Calculated properties

Ca3Si8P8Cl6 (P312) / r²SCAN+rVV10 / total magnetic moment per atom 0.0 μB/atom
Hf9Mo4Ge (P63/mmc) / r²SCAN / cell volume per atom 20 Å³/atom
monoclinic Nb$_2$Mn$_3$Fe (C2, monoclinic) / r²SCAN / cell volume per atom 14 Å³/atom
rhombohedral HfTaC$_2$ (R-3m, rhombohedral) / PBE / E$_f$ -0.8 eV per atom
trirutile-type manganese(II) antimonate / r²SCAN+U / ρ$_{calc}$ 6.21 g/cm³ / decomposition energy (negative if stable) 9 meV per atom
rhombohedral Zr$_2$Cu$_8$Be$_9$ (R-3m, rhombohedral) / PBE / E$_f$ -0.2 eV per atom
cubic La$_3$Au$_3$Bi$_4$ (I-43d, cubic) / a Pourbaix diagram (r²SCAN+rVV10, with tabulated energies of ions and oxides) / maximum percentage of non-O, non-H atoms lost to dissolution or gas evolution at pH 7 from −0.7 to 0.7 V 70 % / volume of O-bearing solid corrosion products normalised to the parent volume where the parent is least stable in the −0.7 to 0.7 V window at pH 7 0.0 / maximum aqueous decomposition free energy ΔG$_{pbx}$ between −0.7 and 0.7 V at pH 7 1.94 eV per atom
SnSb2Te4 (R3m) / r²SCAN+rVV10 / E$_f$ -0.2 eV per atom [experiment: SnSb2Te4 (R-3m): formation enthalpy = -143.6 kJ/mol (298 K, EMF measurements)]
InNbO3 (C2/m) / PBE / total magnetic moment per atom 0.0 μB/atom
SrRh6As4 (I4/mmm) / r²SCAN / cell volume per atom 17 Å³/atom [experiment: SrRh6As4 (P-6m2): volume = 15.66 Å³/atom (diffraction)]
trigonal VW$_2$S$_4$Cl$_2$ (P-3m1, trigonal) / r²SCAN+rVV10 / calculated smallest direct gap 1.09 eV
CaFe4Ni8 (I4/mmm) / r²SCAN / ρ$_{calc}$ 7.65 g/cm³ / decomposition energy (negative if stable) 36 meV per atom / cohesive energy 4.54 eV per atom / density of states at the Fermi level 0.69 per eV per atom